BiMoO4 in P-1 was studied in r2SCAN, where its density equals 7.64 g/cm³, its decomposition energy (negative if stable) equals 73 meV/atom and its cohesive energy (E_coh) equals 4.98 eV atom⁻¹.
Within r2SCAN+rVV10, Sc₂CoIn in P4/mmm is found to have an ωp,mid/ωp,max (principal values) of 1, a solar absorptance of a flat surface of 50 %, a daylight transmittance at a film thickness of 10 nm of 27 %, a −ε′/ε″ (633 nm) of 0.00, a 633 nm reflectivity of 44 % and a polarised reflectance contrast ΔR at 633 nm of 6 points.
Ti6MoCo5 in Immm was studied in r2SCAN, where its ΔEf equals -0.35 eV atom⁻¹.
Within r2SCAN, Nb₂Mn₃Co in P6₃/mmc is found to have a maximum magnetic moment on an individual atom of 2.76 μ_B, a saturation magnetization of 0.00 T, an abs(P(EF)) of 0.00 % and a magnetic energy difference ΔE = E_other − EFM (lowest-energy other order) of -52 meV per magnetic atom.
a (01-15)-oriented Y₄As₃ surface in R-3m was studied in r2SCAN+rVV10, where its surface energy γ equals 1.00 J/m2.
a (100)-oriented cubic spinel AgIn₅S₈ surface in F-43m was studied in r2SCAN+rVV10, where its surface energy γ equals 0.52 J/m2.
Within r2SCAN, BaCu₃Ge₂ in C2/m is found to have a V/N of 19.0 Å³/atom.
Within r2SCAN, the (100) surface of RhSbS in P213 is found to have a surface energy γ of 1.05 J/m2.
BaFe(PO₄)F₂ in P2₁/c was studied in r2SCAN+U (remark: without scattering by spins), where its a-axis lattice thermal conductivity κ_lat at 300 K (r2SCAN+U, phonon BTE) equals 2.31 W/(m·K), its lattice thermal conductivity along the b axis at 300 K (BTE, r2SCAN+U) equals 1.39 W/(m·K), its r²SCAN+U Boltzmann transport lattice thermal conductivity κ_lat along [001] at 300 K equals 2.33 W/(m·K), its r2SCAN+U Boltzmann-transport lattice thermal conductivity κl along the highest-κ direction at 300 K equals 2.52 W/(m·K) and its average lattice thermal conductivity of the isotopically pure crystal at 300 K (BTE, r2SCAN+U) equals 1.90 W/(m·K).
SmInS₃ in Pnma was studied in r2SCAN+rVV10 (remark: 4f moments left out), where its net spin moment equals 0.00 μB per atom.
Within r2SCAN, low quartz (silicon dioxide) is found to have a V/N of 12.6 Å³/atom. When it is measured, the volume is 12.55 Å³/atom (diffraction).
MgAg₂Hg in I-4m2 was studied in r2SCAN, where its intraband plasma energy at the r2SCAN level equals 8.05 eV, its r2SCAN resistivity of a square wire of width 8 nm at 300 K equals 16.7 μΩ-cm, its r2SCAN electron-phonon resistivity at 77 K in the Ziman approximation equals 1.18 μΩ-cm, its Drude momentum relaxation time at T = 300 K calculated with r²SCAN equals 13.4 fs, its temperature coefficient of resistivity (TCR) due to electron-phonon scattering at 300 K, calculated with r2SCAN equals 0.345 % per K and its resistivity anisotropy ρ_max/ρ_min equals 1.07.
Within r2SCAN, Y5N in R-3m is found to have a maximum magnetic moment on an individual atom of 0.19 μ_B, a saturation magnetization of 0.04 T, an abs(P(EF)) of 28 % and a magnetic energy difference ΔE = E_other − EFM (lowest-energy other order) of -39 meV per magnetic atom.
BaFe(SO₄)₂ in P-1 was studied in r2SCAN+U, where its bulk elastic modulus equals 42 GPa.
Within r2SCAN, a (010)-oriented HgCd₂Te₃ surface in Cmc2₁ is found to have a surface energy γ of 0.19 J/m2.
ReOs₃Si₄ in R3 was studied in the Boltzmann equation for a metal (on r2SCAN's electron-phonon coupling, with PBEsol's spin-orbit correction), where its r2SCAN electron mean free path at 300 K, including any spin-orbit correction equals 3.0 nm, its ρph(300 K) from r2SCAN with any SOC correction equals 92.79 μΩ-cm, its electrical resistivity of a square nanowire 8 nm wide at 300 K (r2SCAN, with any SOC correction) equals 114.4 μΩ-cm, its τ_Drude(300 K) equals 10.3 fs, its maximum-to-minimum directional resistivity ratio from r2SCAN with any spin-orbit coupling correction equals 1.05 and its r2SCAN electron-phonon resistivity at 300 K in the lowest-resistivity direction, including any SOC correction equals 90.12 μΩ-cm.
Within r2SCAN, a (105)-oriented Ti₅In₄Al surface in P4/mmm is found to have an electron work function of 4.22 eV.
Within r2SCAN, Cs₃FeO₃ in P2₁/c is found to have a density of 5.02 g/cm³, a decomposition energy (negative if stable) of -2 meV/atom and a cohesive energy (E_coh) of 3.73 eV atom⁻¹.
baddeleyite-type NbON in P21/c was studied in BSE on r2SCAN, where its O K-edge XLD equals 1.14 Mb and its BSE depth of the lowest-energy O K-edge XAS peak below the CBM equals 0.1 eV.
Sr₃Ir₂Sn₂ in Pbcm was studied in r2SCAN+rVV10, where its calculated band gap Eg equals 0.00 eV.
a (001)-oriented CuTiVS₄ surface in Pmma was studied in r2SCAN, where its surface energy γ equals 0.55 J/m2.
Within r2SCANh, GeSi₇ in P-43m is found to have a ΔEf of 0.00 eV atom⁻¹.
Cd₂ZnSe₃ in Cmc2₁ (temperature: 900, bands: hse06, carriers: electrons, doping: 19) was studied in r2SCAN's bands fitted to HSE06's (with spin-orbit coupling), where its bandgap of the input band structure (HSE06 with SOC) equals 1.69 eV.
Within r2SCAN, Cu₆MnTaTe₈ in F-43m is found to have a V/N of 26.1 Å³/atom.